Formula & Symmetry & Case & expt. & Theory & Remark & Highest zone-center phonon frequency [cm⁻¹] \\
\hline
LiPb$_{2}$C$_{4}$ & No. 38 & - & - & PET-OMAD-S (machine-learned potential) & without LO-TO splitting & 1746 \\
Ag$_{3}$SbO$_{3}$ & No. 217 & - & - & SevenNet-l3i5 (machine-learned potential) & without LO-TO splitting & 595 \\
indium bismuthide & No. 59 & biaxially strained by -3% in the (001) plane, cell otherwise fixed & - & PET-OMAD-S (machine-learned potential) & without LO-TO splitting & 145 \\
NbMnN & I41md & - & - & PET-OMat-S (machine-learned potential) & doubtful: it relaxed to a cell whose proportions differ from the given one's by over 8%; without LO-TO splitting & 607 \\
SbAl3P3As & Pmm2 & - & - & MACE-MPA-0 (machine-learned potential) & without LO-TO splitting & 399 \\
GaAl5P6 & Pmm2 & on the lattice of GaAl5As6 & - & DFT (PBEsol) & without LO-TO splitting & 400 \\
InGa3Sb4 & P3m1 & - & - & PET-MAD-S 1.6 (machine-learned potential) & without LO-TO splitting & 221 \\
ordered Cd$_{0.25}$Mg$_{0.75}$S$_{0.25}$Te$_{0.75}$ & No. 25 & - & - & PET-MAD-S 1.6 (machine-learned potential) & without LO-TO splitting & 320 \\
LuSc$_{2}$N$_{3}$ & No. 71 & +2.4% strain applied along the [001] axis & - & MACE-MPA-0 (machine-learned potential) & without LO-TO splitting & 530 \\
CdZnTe2 & R3m & +1% biaxial strain in the (0001) plane & - & DFT (PBE) & without LO-TO splitting & 163 \\
In$_{2}$NP & No. 156 & under +1.5% shear between [1-100] and [0001] & - & DFT (PBE) & without LO-TO splitting & 467 \\
AuCo$_{2}$AlO$_{4}$ & No. 12 & - & - & MACE-MPA-0 (machine-learned potential) & doubtful: it relaxed to a cell whose proportions differ from the given one's by over 8%; without LO-TO splitting & 854 \\
ordered Hg$_{0.5}$Cd$_{0.5}$Se$_{0.5}$Te$_{0.5}$ & No. 25 & - & - & SevenNet-l3i5 (machine-learned potential) & without LO-TO splitting & 161 \\
AgO & P42/mmc & - & - & DFT-LDA & without LO-TO splitting & 507 \\
AgLaO$_{2}$ & No. 166 & keeping the KLaO$_{2}$ lattice & - & DFT-LDA & without LO-TO splitting & 381 \\
Li$_{2}$SrGa$_{2}$ & No. 139 & (001) in-plane biaxial strain of +1% & - & DFT (PBEsol) & without LO-TO splitting & 346 \\
K$_{3}$Ru$_{2}$OBr$_{10}$ & No. 139 & - & - & MACE-MPA-0 (machine-learned potential) & without LO-TO splitting & 870 \\
zinc-blende gallium phosphide & No. 216 & - & highest zone-centre phonon = 364.8 cm⁻¹ (far-infrared ellipsometry) & PET-OMat-S (machine-learned potential) & without LO-TO splitting & 345 \\
SnWO$_{5}$ & No. 107 & - & - & DFT (PBE) & without LO-TO splitting & 990 \\
KLuIrO$_{4}$ & No. 107 & - & - & SevenNet-l3i5 (machine-learned potential) & without LO-TO splitting & 667 \\
BaZrIr$_{6}$Si$_{4}$ & No. 191 & - & - & MACE-MPA-0 (machine-learned potential) & without LO-TO splitting & 455 \\
KP2 & Fd-3m & - & - & SevenNet-0 (machine-learned potential) & without LO-TO splitting & 208 \\
In3P2As & I-4m2 & - & - & DFT-LDA & without LO-TO splitting & 324 \\
carbon & No. 227 & (001) in-plane biaxial strain of -1.5% & unstrained C (diamond, Fd-3m): highest zone-centre phonon = 1332.3 cm⁻¹ (Raman) & DFT (PBEsol) & without LO-TO splitting & 1344 \\